We ran DFT-r2SCAN on Ag4SiGeS6 [P21] and found that its harmonic mean of the directional hole effective masses is 1.937 m_0.
We ran DFT-r2SCAN on a neutral Ta-on-vanadium antisite in tetragonal Ge2TaV2Zr [P4mm] (24-atom cell, from the pure elements) and found that its defect formation enthalpy ΔHf is 0.38 eV.
When the (100) surface of LiFeN [Pmn21] (7.1 Å film) is calculated with DFT-PBEsol, the average nearest-neighbor distance is 1.850 Å, the film thickness (nucleus to nucleus) is 6.150 Å and the smallest interatomic separation is 1.765 Å.
Experiment gives undoped CuO6Ta2 (phase not stated) a band gap of 2.4 eV. When Ta-site W in orthorhombic CuO6Ta2 [Immm] (1 in 8) is calculated with DFT-r2SCAN, the calculated largest gap near EF is 0.589 eV and the calculated ε(lowest unoccupied) − ε(highest occupied) is 0.000 eV.
As measured, B4Mn3 (Immm) has a volume of 8.24 Å³/atom (diffraction). When monoclinic B4Mn3 [C2/m] is calculated with DFT-PBEsol, the volume per atom is 7.7 Å3/atom.
When Nb-site Ag (site 2 of 2) in β-NbPt3 (1 in 8) is calculated with DFT-PBEsol, the substitutional energy is 2.84 eV.
We ran vdW-DF2 on the L21 Co2SiTi(110) surface (8.0 Å film) (remark: doubtful: it includes the strain energy of another functional's geometry) and found that its specific surface energy is 1.42 J/m2.
We ran DFT-PBEsol on tetragonal AuNPtSr2 [P4/mmm] and found that its mean density of states in a window of roughly ±0.4 eV centred on EF is 0.427 states/eV per atom.
We ran DFT-r2SCAN on NbNi4P2 [P42/mnm] and found that its calculated bandgap energy is 0.00 eV.
When a neutral missing Ga atom (site 5 of 6) in trigonal Ga6Se5Te [P3m1] (36-atom cell, from the pure elements) is calculated with r2SCAN+D3(BJ), the defect formation enthalpy ΔHf is 2.68 eV.
When Ta-site Hf (next to 8 Ta) in monoclinic MoTa7 [C2/m] (1 in 28) is calculated with rev-vdW-DF2, the mean density of states in a window of roughly ±0.4 eV centred on EF is 1.206 states/eV per atom.
When Ga-site Ge in hexagonal GaInS3 [P61] (1 in 6) is calculated with DFT-PBEsol, the substitutional energy is 1.88 eV.
When Ni-site Co in tetragonal NiRu2W [P4/mmm] (1 in 8) is calculated with r2SCAN+SOC, the mean density of states in a window of roughly ±0.4 eV centred on EF is 0.618 states/eV per atom.
We ran DFT-r2SCAN on S-site Sb (site 5 of 8) in trigonal Cd4MgS8Zn3 [P3m1] (1 in 24) and found that its largest on-site spin moment is 0.257 μ_B.
When a 2D slab of monoclinic ClSbSe [P21/m] (1 layer) is calculated with r2SCAN+D3(BJ) (remark: doubtful: it relaxed to a cell whose proportions differ from the given one's by over 8%), the IP is 6.75 eV.
We ran DFT-r2SCAN on the tetragonal SbTaTi(100) surface [I4/mmm] (4.0 Å film) and found that its average nearest-neighbor distance is 2.769 Å, its film thickness (nucleus to nucleus) is 2.901 Å and its smallest interatomic separation is 2.738 Å.
We ran DFT-PBEsol on Li-site Co in rhombohedral LiNbO6Sc2 [R3] (1 in 4) and found that its net spin magnetization integrated over the cell is 2 μ_B and its largest on-site spin moment is 1.984 μ_B.
We ran r2SCAN+rVV10 on the (100) surface of LaCoAl [Pbcm] (11.1 Å film) and found that its specific surface energy is 0.88 J/m2.
When Li4GeO4 [Cmcm] is calculated with DD-RSH-CAM, the calculated bandgap energy is 8.41 eV.
When the tetragonal AgO4PZn(100) surface [I-4] (7.7 Å film) is calculated with GW (G₀W₀@r2SCAN), the calculated lowest direct band-gap energy E_dir is 5.428 eV.
When NbCoGe [F-43m] is calculated with DFT-PBEsol, the Poisson's ratio from the Hill-averaged bulk and shear moduli is 0.274, the longitudinal sound speed in the polycrystalline material is 6.383 km s⁻¹, the shear sound speed (polycrystalline) is 3.562 km s⁻¹ and the Debye temperature derived from elastic moduli is 479.1 K.
We ran MS-PBEl on cubic OsRu3Si2Ti2 [Pn-3m] and found that its volume per atom is 13.3 Å3/atom.
When a neutral missing In atom (next to 10 Hf and 2 In) in orthorhombic Hf5In3 [Cmmm] (32-atom cell) is calculated with r2SCAN+D3(BJ), the mean density of states in a window of roughly ±0.4 eV centred on EF is 0.789 states/eV per atom.
When the orthorhombic Al5Pd6(001) surface [Immm] (6.4 Å film) is calculated with DFT-HSE06, the calculated bandgap energy is 0.00 eV.